{"formula": "hafnium nitride iodide", "case": "two-dimensional (2D) nanosheet, under an in-plane biaxial strain of +2%", "xc": "PBEsol", "calculated energy gap [eV]": 1.09}
{"formula": "ordered Ge0.875Si0.125", "sg": "Pmm2", "case": "+3% biaxial strain parallel to (100), zero out-of-plane strain", "xc": "GFN1-xTB (tight binding)", "calculated energy gap [eV]": 0.00}
{"formula": "GeSnS3Se", "sg": "P3m1", "xc": "HSE06", "calculated energy gap [eV]": 0.57}
{"formula": "ordered ZnS0.875Se0.125", "sg": "Pm", "xc": "PBE+D3(BJ)", "calculated energy gap [eV]": 1.78}
{"formula": "ordered CdS0.5Se0.5", "sg": "P3m1", "xc": "GW (G0W0@PBE)", "calculated energy gap [eV]": 1.55}
{"formula": "w-BN", "sg": "P63mc", "case": "+3% biaxial strain in the (0001) plane, other dimensions held", "xc": "PBE", "calculated energy gap [eV]": 5.45, "experiment": "unstrained BN (phase not stated): band gap = 6.4 eV (300 K, indirect)"}
{"formula": "zirconium nitride iodide", "sg": "R-3m", "case": "biaxial ε∥ = -1%, (0001) plane", "xc": "LDA", "calculated energy gap [eV]": 0.53}
{"formula": "ZrCo6Ge6 (zirconium cobalt germanide)", "sg": "P6/mmm", "case": "strained +6.75% in shear between [0001] and [1-100]", "xc": "PBE", "calculated energy gap [eV]": 0.00}
{"formula": "cubic strontium stannate", "xc": "HSE06", "calculated energy gap [eV]": 2.78, "experiment": "SrSnO3 (perovskite, Pnma): optical gap = 4.06 eV"}
{"formula": "ordered CdS0.5Te0.5", "sg": "P3m1", "xc": "B3PW91", "calculated energy gap [eV]": 1.08}
{"formula": "SnOS", "sg": "P213", "case": "+1% uniaxial strain along [110]", "xc": "B3LYP", "calculated energy gap [eV]": 0.93}
{"formula": "half-Heusler zirconium nickel tin", "case": "biaxial ε∥ = +2%, (001) plane", "xc": "PBEsol", "calculated energy gap [eV]": 0.36, "experiment": "unstrained ZrNiSn (half-Heusler, F-43m): band gap = 0.45 eV (single crystal, optical reflectivity with Kramers-Kronig analysis)"}